Computed values

When MnCu4S5 [I-4] (+2% biaxial strain in the (001) plane) is calculated with PBEsol (remark: doubtful: the smearing may have much effect on the result), the net spin moment is 0.11 μB/atom.

When HgB2C8N8 [P-3m1, #164] is calculated with PET-MAD-S 1.6+D3(BJ) (machine-learned potential), the lowest zone-centre optic mode frequency (negative when imaginary) is 20.68 cm⁻¹.

When AgCu2ZrSe4 [I-42m, #121] is calculated with r2SCAN, the density is 5.556 g/cm3, the avg. NN distance r_NN is 2.457 angstrom, the length of lattice vector a is 5.673 angstrom, the cell parameter along the c axis is 11.92 angstrom and the mean distance d_avg of the 4 nearest atoms from the Zr site is 2.556 angstrom.

We ran mBEEF on Al2Se3 [I4_1md, #109] and found that its V/N is 28.2 Å^3/atom. In the lab, Al2Se3 (Cc) shows a volume of 24.63 Å³/atom (diffraction).

We ran HSE06 on MgPd5Cd2 [I4/mmm] and found that its ΔE_f is -0.61 eV/atom.

We ran r2SCAN on BaCaPb [Pnma, #62] (at 1 GPa) and found that its d_max from Ba to its first coordination shell is 4.617 angstrom and its volume change is -3.275 %.

We ran PBEsol on Pt7In [Fm-3m] (remark: without LO-TO splitting) and found that its highest optical phonon frequency at Γ is 205 cm⁻¹.

We ran MACE-MPA-0 (machine-learned potential) on Ti6Si2BC [C2/m] (-1% biaxial strain in the (001) plane) and found that its V/N is 13.5 Å^3/atom.

We ran HSE06 on PbSnS2 [Amm2, #38] (+0.5% biaxial strain in the (001) plane) and found that its theoretical bandgap is 1.15 eV. In the lab, unstrained PbSnS2 (Pnma) shows an optical gap of 1.05 eV.

We ran SCAN on BaYCu2Pb2 [P-3m1, #164] (remark: doubtful: it includes the strain energy of another functional's geometry) and found that its ΔE_f is -0.57 eV/atom.

When Pb6ZnSTe6 [R3m, #160] is calculated with r2SCAN, the average electron effective mass is 0.20 m_e.

When EuCo4As3 [P4/mmm, #123] is calculated with PBEsol, the V/N is 14.8 Å^3/atom.

When LiGeBiS3 [P3m1] is calculated with PBEsol (remark: without LO-TO splitting), the highest optical phonon frequency at Γ is 290 cm⁻¹.

We ran MACE-MPA-0 (machine-learned potential) on HfMnGaC [P-6m2, #187] (remark: without LO-TO splitting) and found that its highest optical phonon frequency at Γ is 548 cm⁻¹.

When MgFeO2 [P4/mmm] is calculated with PBEsol+DMFT, the maximum long-time d-shell magnetic moment in the paramagnetic phase is 3.838 Bohr magnetons and the highest instantaneous on-site magnetic moment of the d electrons is 3.858 Bohr magnetons.

When A15 Ti3Ir [Pm-3n, #223] (+2.25% uniaxial strain along [110], other dimensions held) is calculated with PBEsol (remark: doubtful: the cells may differ in a second way, such as a distortion that only some of them made, so their differences needn't come from the stated change), the DOS near E_F (about ±0.2 eV) is 1.339 states/eV per atom.